DFT results

We ran HSE on corundum-type Mg4Nb2O9 and found that its volume is 11 Å³ per atom. Measurements on Mg4Nb2O9 (P-3c1) find a volume of 10.79 Å³/atom (diffraction).

When BaN4 (space group Pmmn) is calculated with r²SCAN, the largest atomic moment is 0.10 μB, the magnetisation is 0.00 T and the size of the spin polarisation at Fermi level is 0.00 %.

When Ga2SnGeO7 (space group P-1) is calculated with HSE, the magnetic moment is 0.0 μB per atom.

When Si(BO3)F (space group R3) is calculated with r²SCAN (remark: without LO-TO splitting), the highest zone-center phonon is 1317 cm⁻¹.

We ran r²SCAN+U on NiTi(BO3)2 (space group R-3) and found that its highest zone-centre line's slope with pressure is 4.26 cm⁻¹ per GPa, its highest zone-centre line's Grüneisen parameter is 0.61, its highest Raman-active line's slope with pressure is 4.26 cm⁻¹ per GPa, its least Grüneisen parameter of a zone-centre line above 50 cm⁻¹ is -0.21, its bulk modulus under hydrostatic pressure is 175 GPa and its highest vibration at Γ, without the longitudinal shift is 1225 cm⁻¹.

We ran r²SCAN+rVV10 on BiSb3O6 (space group P21) and found that its volume is 17 Å³ per atom.

We ran r²SCAN on FeSbTe (space group P2_1/c) and found that its magnetic moment is 0.0 μB per atom.

We ran phonons alone in r²SCAN, at 300 K on Sc2AsSe (space group P4/mmm) (spin-orbit: if heavy) and found that its phonon-limited resistivity at 300 K in r2SCAN, with any correction for spin-orbit coupling is 20.26 μΩ cm and its mean free path of electrons at 300 K in r2SCAN, with any correction for spin-orbit coupling is 7.8 nm.